- TlGeGaF6 (P3, #143), constrained to the TlSnGaF6 lattice: HSE theoretical minimum direct energy gap 5.889 eV
- Nb2O5 (C2/m): HSE theoretical minimum direct energy gap 4.147 eV [experiment: Nb2O5 (orthorhombic, Pbam): band gap 3.5 eV]
- Mg2Ga2Se5 (magnesium gallium selenide) (P-3m1, #164): rev-vdW-DF2 theoretical minimum direct energy gap 0.341 eV
- GeSiO4 (I41md), -1% uniaxial strain along [110]: TASK theoretical minimum direct energy gap 5.074 eV
- ordered Si0.5Ge0.5 (P-3m1, #164), under biaxial strain of -0.75% in the (0001) plane: r²SCAN theoretical minimum direct energy gap 0.492 eV
- KTlBa2Br6 (potassium thallium barium bromide) (R3, #146): HSE theoretical minimum direct energy gap 5.200 eV
- ZnTe (zinc telluride) (P6422, #181): evGW0@r2SCAN theoretical minimum direct energy gap 1.477 eV [experiment: ZnTe (F-43m): band gap 2.39 eV (2 K)]
- HgCu2SiSeTe3 (Cm, #8), ε = -3.6% along [100], all other strain components zero: HSE theoretical minimum direct energy gap 0.903 eV, total energy per atom referenced to zero strain 10.91 meV per atom, uniaxial tensile stress (negative in compression) -3.454 GPa
- AgGaSe2 (P-4m2): HISS theoretical minimum direct energy gap 1.390 eV [experiment: AgGaSe2 (chalcopyrite, I-42d): band gap 1.8 eV (298 K)]
- YNaAs2O7 (C2, #5): DD-RSH-CAM theoretical minimum direct energy gap 8.407 eV
- Zn3CdSeTe3 (Amm2, #38), under biaxial strain of +1% in the (010) plane: HSE theoretical minimum direct energy gap 1.695 eV
- Mg4Zn3O7 (I4/mmm), -3% biaxial strain in the (001) plane: GGA-PBEsol theoretical minimum direct energy gap 2.860 eV
- HfSnSSe3 (Cm): HSE06+D3(BJ) theoretical minimum direct energy gap 1.696 eV, hole effective mass (harmonic mean over directions) 0.586 m0
- Y4InGaN6 (yttrium indium gallium nitride) (P2/m, #10): HSE theoretical minimum direct energy gap 2.170 eV
- B4P3Sb (P3m1, #156), ε_[1-100] = +0.5%, uniaxial: HSE12s theoretical minimum direct energy gap 1.863 eV, total energy per atom referenced to zero strain 0.359 meV per atom, uniaxial tensile stress (negative in compression) 1.772 GPa
- GaAl4PAs4 (Imm2), at 3 GPa: DFT-LDA theoretical minimum direct energy gap 1.465 eV
- SnKFI2 (P21/m, #11), under biaxial strain of +3% in the (001) plane: evGW@r2SCAN theoretical minimum direct energy gap 4.348 eV
- Be3CdS3Se (R3m), on the lattice of Be3ZnS3Se: SOGGA11-X theoretical minimum direct energy gap 4.336 eV
- CsTl2NbSe4 (I-42m): rMGGAC theoretical minimum direct energy gap 2.484 eV
- Cd5HgS4Te2 (R3, #146): HSE theoretical minimum direct energy gap 1.064 eV
- Al7P5As2 (R3m, #160): HSE03 theoretical minimum direct energy gap 2.785 eV
- ordered Cs0.4Na0.6H (C2/m, #12): GGA-PBEsol theoretical minimum direct energy gap 2.724 eV
- HgCd4S3Te2 (R3m, #160), under +6.75% shear between [11-20] and [1-100]: HSE theoretical minimum direct energy gap 0.176 eV, total energy per atom referenced to zero strain 8.535 meV per atom, shear stress component 1.352 GPa
- AlSeF (C2/m, #12): DD-RSH-CAM theoretical minimum direct energy gap 5.617 eV